r²SCAN predicts that cubic Cs$_2$LiBiCl$_6$ (Fm$\bar{3}$m) has a volume per atom of 30 Å^3/atom.

r²SCAN gives monoclinic Hf$_2$IrAl$_5$ (C2/m) a volume per atom of 17 Å^3/atom.

PET-OMat-S (machine-learned potential) gives orthorhombic CoRuAg$_{14}$ (Cmmm) a volume per atom of 17 Å^3/atom.

PET-MAD-S 1.6 (machine-learned potential) gives rhombohedral Hf$_2$Pb$_2$C (R$\bar{3}$m) a volume per atom of 22 Å^3/atom.

HSE predicts that Zr3PdNiCuAl3 (P-6) has a volume per atom of 17 Å^3/atom.

GGA-PBEsol gives trigonal Hg$_3$Zn$_3$S$_4$Se$_2$ (P3m1) a volume per atom of 23 Å^3/atom.

PET-OMat-S (machine-learned potential) gives Mg2SnSiN4 (I-42m) (+1% uniaxial strain along [001]) a volume per atom of 12 Å^3/atom.

PET-MAD-S 1.6 (machine-learned potential) gives Zr2S (P63/mmc) a volume per atom of 20 Å^3/atom.

r²SCAN gives Cs2InCl5 (P4/mmm) a volume per atom of 36 Å^3/atom.

MACE-MPA-0 (machine-learned potential) gives trigonal TiAuB (P$\bar{3}$m1) a volume per atom of 14 Å^3/atom.

HSE12 predicts that orthorhombic La$_2$NiAs (Pnma) has a volume per atom of 25 Å^3/atom.

MACE-MPA-0 (machine-learned potential) gives Zr5O8 (R-3m) (remark: doubtful: it relaxed to a cell whose proportions differ from the given one's by over 8%) a volume per atom of 14 Å^3/atom.

PET-OMat-S (machine-learned potential) gives K2H4CoSe2O10 (P-1) a volume per atom of 13 Å^3/atom. In the lab, it shows a volume of 12.52 Å³/atom (diffraction).

r²SCAN+D3(BJ) gives rhombohedral ZrSn$_2$Se$_3$S$_3$ (R3) a volume per atom of 25 Å^3/atom.

PET-OMat-S (machine-learned potential) gives trigonal KInBiH (P3m1) a volume per atom of 31 Å^3/atom.

GGA-PBEsol gives rhombohedral Ca$_4$P$_2$ClI (R$\bar{3}$m) a volume per atom of 27 Å^3/atom.